Computed values

formula & space group & method & calculated E$_{g}$ [eV] & measured \\
\hline
copper(I) tetracyanoborate (CuBC$_{4}$N$_{4}$) & P$\bar{4}$3m, cubic & DD-r2SCANH with spin-orbit coupling & 6.3 & - \\
trifluorosilanol (Si(OH)F$_{3}$) & Pc, monoclinic & DFT-HSE06 & 8.8 & - \\
AgGaSiSe$_{4}$ & P222$_{1}$, orthorhombic & DFT-HSE06 & 2.5 & AgGaSiSe4 (orthorhombic): band gap 2.42 eV (100 K) \\
CdSb$_{2}$O$_{6}$ & P$\bar{3}$1m, trigonal & G0W0 with spin-orbit coupling & 4.1 & optical gap 3.48 eV (at an unstated temperature, from a diffuse-reflectance Tauc plot, on a powder) \\
Li$_{2}$CaO$_{2}$ & P$\bar{3}$m1, trigonal & HSE06+D3 & 6.4 & - \\
calcium carbonate (CaCO$_{3}$) & P1, triclinic & DFT-r2SCAN & 5.6 & - \\
elpasolite Cs$_{2}$KScCl$_{6}$ & Fm$\bar{3}$m, cubic & DFT-HSE06 & 5.7 & - \\
KMoSbO$_{6}$ & Ima2, orthorhombic & DFT-r2SCAN & 2.9 & - \\
MgBr2 & P-3m1 & DFT-HSE06 & 5.6 & band gap 8.2 eV \\
ThTe$_{2}$Br$_{2}$ & C2/m, monoclinic & DFT-HSE06 & 0.9 & - \\
potassium azide (KN$_{3}$) & P2/m, monoclinic & DFT-HSE06 & 4.9 & - \\
Cs$_{2}$NaTa(O$_{2}$)$_{4}$ & I$\bar{4}$2m, tetragonal & DFT-r2SCAN & 3.6 & - \\
Cs$_{2}$GeTe$_{2}$S & P$\bar{1}$, triclinic & r2SCAN+rVV10 & 1.1 & - \\
WSF$_{4}$ & I4mm, tetragonal & r2SCAN+rVV10 & 3.6 & - \\
cubic potassium chlorostannate & - & DD-r2SCANH with spin-orbit coupling & 5.5 & - \\
K$_{2}$Li$_{2}$SiSe$_{4}$ & P2/c, monoclinic & DFT-r2SCAN & 3.0 & - \\
KMnInAs2 & P3m1 & DFT-r2SCAN & 0.1 & - \\
adamite-type zinc hydroxide phosphate & - & DFT-r2SCAN & 3.8 & - \\
CaTi$_{3}$N$_{4}$ & C2/m, monoclinic & DFT-r2SCAN & 0.0 & - \\
lithium iodate (LiIO$_{3}$) & P6$_{3}$, hexagonal & DFT-HSE06 & 5.3 & band gap 4.0 eV (298 K) \\
CaZrMoH$_{6}$ & F$\bar{4}$3m, cubic & DFT-r2SCAN & 1.0 & - \\
Hf$_{2}$Ta$_{3}$Re & R$\bar{3}$m, rhombohedral & r2SCAN+rVV10 & 0.0 & - \\
Hg$_{6}$Si$_{2}$O$_{7}$ & C2/m, monoclinic & DFT-HSE06 & 2.4 & - \\
MgAl2O4 spinel & Fd-3m & DFT-HSE06 & 7.2 & - \\